Experimentally, C5H3I2N (Fmm2) has a volume of 16.30 Å³/atom (148 K, diffraction). orthorhombic C$_{5}$H$_{3}$I$_{2}$N (Fmm2, orthorhombic) was studied in PET-OMat-S+D3(BJ) (machine-learned potential), where its volume equals 15.7 Å³ per atom.

trigonal ordered GeCdSe$_{0.5}$Te$_{1.5}$ (P3m1, trigonal) was studied in rev-vdW-DF2, where its volume equals 32.7 Å³ per atom.

scheelite-type barium tungstate was studied in PET-MAD-S 1.6 (machine-learned potential), where its volume equals 16.8 Å³ per atom.

TiRu3 (Pm-3m) was studied in HSE06, where its volume equals 13.8 Å³ per atom.

In the lab, C8H4N2S2 (P21/c) shows a volume of 11.69 Å³/atom (153 K, diffraction). monoclinic C$_{8}$H$_{4}$N$_{2}$S$_{2}$ (P2$_{1}$/c, monoclinic) was studied in r2SCAN+D3(BJ), where its volume equals 11.5 Å³ per atom.

Within BEEF-vdW, tetragonal AgCaGa$_{6}$ (P4/mmm, tetragonal) (at 5 GPa) is found to have a volume of 19.5 Å³ per atom.

Within LDA, orthorhombic Cs$_{2}$I$_{3}$Tl (Immm, orthorhombic) is found to have a volume of 47.2 Å³ per atom.

CeIrGa3 (I4mm) was studied in HSE06, where its volume equals 18.9 Å³ per atom.